tetragonal dimanganese arsenide (Mn2As) [P4/nmm], +3% uniaxial deformation along [100], cell otherwise fixed by LDA → N(E) within ~0.2 eV of E_F 1.069 states/eV per atom, spin polarisation in the vicinity of the Fermi level -31.00 %, highest spin magnetic moment among all atomic sites 3.275 Bohr magnetons; vs measured: unstrained Mn2As (tetragonal, P4/nmm): ordered moment 3.7 μB (powder, for Mn, Mn(I) site, neutron diffraction)
Al2Ga3P3Se3 [Pm] by HSE06 → heat of formation -0.70 eV per atom
tetragonal MgHgSn2P4 [I-4] by vdW-DF-cx → electron effective mass m* 0.05 m0
tetragonal Sr2AlO4 [I4/mmm] by PBEsol → B_0 123 GPa
Ga4B2As3Sb3 [P3m1] by PBEsol → heat of formation 0.19 eV per atom
hexagonal Ca2PtAuP2 [P-6m2], biaxial ε_∥ = +4.5%, (001) plane by PBEsol (remark: without LO-TO splitting) → highest optical phonon frequency at Γ 310 cm⁻¹
rhombohedral LaH2Br [R-3m], pressure: 3 GPa by HISS → calculated direct gap E_g,dir 4.028 eV
tetragonal Hf3Sc3Ru4Ga2 [I4/mmm] by optB88-vdW → N(E) within ~0.4 eV of E_F 0.346 states/eV per atom
VGe2 [I4/mmm] by HISS+SOC (remark: without LO-TO splitting) → highest optical phonon frequency at Γ 266 cm⁻¹
triclinic SnB2ZrS3O3 [P1] by PBEsol (remark: without LO-TO splitting) → highest optical phonon frequency at Γ 1283 cm⁻¹
tetragonal Ag2Ru5 [I4/mmm] by HSE06 → heat of formation 0.29 eV per atom
4H hexagonal silver, +2.4% uniaxial deformation along [11-20], cell otherwise fixed by MACE-MPA-0 (machine-learned potential) → lowest optical-branch frequency at the BZ center (negative for an imaginary mode) 43.52 cm⁻¹
tetragonal Sc2NbAlC [P4/mmm] by r2SCAN+SOC → N(E) within ~0.2 eV of E_F 0.539 states/eV per atom
monoclinic Cd2Mg2SeS3 [C2] by r²SCAN → calculated direct gap E_g,dir 2.516 eV
zinc blende beryllium oxide by PBEsol → V/N 6.9 Å³/atom; vs measured: BeO (P63mc): volume 6.90 Å³/atom (diffraction)
orthorhombic K3AgO2 [Ibam] by HSE06 (remark: without LO-TO splitting) → highest optical phonon frequency at Γ 433 cm⁻¹
rhombohedral ordered Hg0.4Zn0.6S [R3m], +1% strain applied along the [11-20] axis by PBE0 → calculated band-gap energy 2.22 eV
monoclinic Au2Ag5 [C2/m] by PET-OMat-S (machine-learned potential) → shear modulus (VRH average) 23.26 GPa, Hill-averaged Young's modulus 64.74 GPa, polycrystalline Poisson's ratio ν (Hill average) 0.392, longitudinal acoustic velocity (polycrystalline average) 3.243 km s⁻¹, polycrystalline transverse sound velocity 1.369 km s⁻¹, Debye temperature from elastic wave velocities 176.4 K
tetragonal FeCd2Ag [P4/mmm], (001)-plane biaxial strain: +3%, cell clamped out of plane by PBEsol+DMFT → calculated band-gap energy 0.00 eV
rhombohedral HfZrVN2 [R3m], keeping the HfZrNbN2 lattice by HSEsol → N(E) within ~0.2 eV of E_F 0.389 states/eV per atom
rhombohedral CuGaGe2O6 [R3] by HSEsol+SOC (remark: doubtful) → calculated direct gap E_g,dir 1.433 eV
tetragonal SbSO [I4/mmm], +2% strain applied along the [110] axis by r2SCAN+D3(BJ)-ATM+SOC → N(E) within ~0.2 eV of E_F 0.080 states/eV per atom, E(ε) − E(0) 4.212 meV atom⁻¹, uniaxial stress (+ tensile, − compressive) 3.881 GPa
monoclinic LiSnBr3 [P2_1/m] by PBEsol → static dielectric constant ε_0 14.7
Pb4CdSTe4 [R3m] by TASK → electron effective mass m* 0.17 m0